Task: estimate the DFT (PBEsol) result for La2CuAu3Sn4 (space group P-4m2).
Answer: cell volume per atom 23 Å^3/atom

Task: estimate the TM result for TiZr3O8 (space group P-43m).
Answer: cell volume per atom 11 Å^3/atom

Task: estimate the LAK result for Ni5FeAs (space group P4/mmm) (pressurized to 7.5 GPa).
Answer: cell volume per atom 12 Å^3/atom

Q: What does DFT (r2SCAN) give for AuCu5Mg8Ge2 (space group C2/m) (pressurized to 2 GPa)?
A: The cell volume per atom is 16 Å^3/atom.

Q: What does hybrid DFT (HSE06) give for ZnIn2GeN4 (space group I-42m)?
A: The cell volume per atom is 13 Å^3/atom.

Q: What does DFT (PBEsol) give for C15 Ni2Sc?
A: The cell volume per atom is 13 Å^3/atom.
Measurements on it find a volume of 13.72 Å³/atom (diffraction).

Q: What does DFT (r2SCAN) give for ZnTe (space group P63mc) (+2% biaxial strain in the (0001) plane)?
A: The cell volume per atom is 29 Å^3/atom.
In experiments on unstrained ZnTe (F-43m), the volume is 28.22 Å³/atom (diffraction).

Task: estimate the CHGNet 0.3.0 (machine-learned potential) result for Al5Ni3PtCo (space group I4mm).
Answer: cell volume per atom 12 Å^3/atom

Task: estimate the DFT (PBEsol) result for β-PbO2 (space group P42/mnm) (biaxially strained by +3% in the (001) plane).
Answer: cell volume per atom 15 Å^3/atom
In experiments on unstrained PbO2 (P42/mnm), the volume is 13.87 Å³/atom (diffraction).

Task: estimate the r2SCAN+rVV10 result for Pt2CoTi2Si4 (space group P-3m1).
Answer: cell volume per atom 15 Å^3/atom

Q: What does DFT (r2SCAN) give for Ta2Li2SeTe3 (space group P3m1) (pressurized to 4 GPa)?
A: The cell volume per atom is 20 Å^3/atom.

Q: What does DFT (r2SCAN) give for CrAl3 (space group I4/mmm)?
A: The cell volume per atom is 15 Å^3/atom.

Q: What does DFT (PBEsol) give for AuCuNiSr (space group Pm) (biaxially strained by +0.5% in the (100) plane)?
A: The cell volume per atom is 20 Å^3/atom.

Task: estimate the DFT (PBEsol) result for InFe2Y2 (space group Cmmm) (biaxially strained by +1.6% in the (010) plane).
Answer: cell volume per atom 20 Å^3/atom

Task: estimate the rSCAN result for SiGe7 (space group P-4m2) (at 3 GPa).
Answer: cell volume per atom 22 Å^3/atom

Q: What does SevenNet-0 (machine-learned potential) give for Mn2La2O5 (space group Pbam)?
A: The cell volume per atom is 15 Å^3/atom.

Task: estimate the hybrid DFT (HSE06) result for Cu2CaGeS4 (space group I-42m).
Answer: cell volume per atom 21 Å^3/atom

Task: estimate the DFT (r2SCAN) result for Ti (space group Pm-3n) (remark: doubtful).
Answer: cell volume per atom 18 Å^3/atom
In the lab, Ti (P63/mmc) shows a volume of 17.64 Å³/atom (diffraction).

Task: estimate the hybrid DFT (HSE06) result for Li4CaSb2 (space group R-3m).
Answer: cell volume per atom 22 Å^3/atom

Task: estimate the vdW-DF result for NbReSe4 (space group Pm).
Answer: cell volume per atom 24 Å^3/atom

Q: What does PET-OMat-S (machine-learned potential) give for Sc2Si3Ge (space group Pm)?
A: The cell volume per atom is 17 Å^3/atom.

Task: estimate the GFN1-xTB (tight binding) result for CoPdNi2Si4 (space group Pm) (-3% biaxial strain in the (001) plane) (remark: doubtful: it relaxed to a cell whose proportions differ from the given one's by over 8%).
Answer: cell volume per atom 13 Å^3/atom

Q: What does HSEsol give for Mn8Ge (space group I4/mmm) (biaxially strained by +1.6% in the (001) plane)?
A: The cell volume per atom is 10 Å^3/atom.

Task: estimate the HSE12s result for Sr2CaRuO6 (space group I4/m).
Answer: cell volume per atom 13 Å^3/atom

Q: What does DFT (r2SCAN) give for Au4Ba3Sr (space group P3m1)?
A: The cell volume per atom is 40 Å^3/atom.

Task: estimate the r2SCAN+rVV10 result for Cu2Ag6In (space group Immm).
Answer: cell volume per atom 16 Å^3/atom

Task: estimate the PET-OMat-S (machine-learned potential) result for CaRbH3 (space group Pm-3m).
Answer: cell volume per atom 19 Å^3/atom
Experiment gives CaRbH3 (Pm-3m) a volume of 18.80 Å³/atom (diffraction).

Task: estimate the DFT (PBEsol) result for HgAg2GeSe4 (space group Pmn21).
Answer: cell volume per atom 26 Å^3/atom

Q: What does r2SCAN+rVV10 give for ZnPb2O2Cl2 (space group C2/m)?
A: The cell volume per atom is 20 Å^3/atom.

Task: estimate the PET-OMat-S (machine-learned potential) result for SnTi3 (space group Pm-3m).
Answer: cell volume per atom 18 Å^3/atom

Q: What does DFT (r2SCAN) give for NiCrW (space group Imma) (biaxially strained by -2% in the (010) plane)?
A: The cell volume per atom is 12 Å^3/atom.

Task: estimate the r2SCAN+rVV10 result for InVO4 (space group Cmcm).
Answer: cell volume per atom 13 Å^3/atom
Experimentally, it has a volume of 13.53 Å³/atom (diffraction).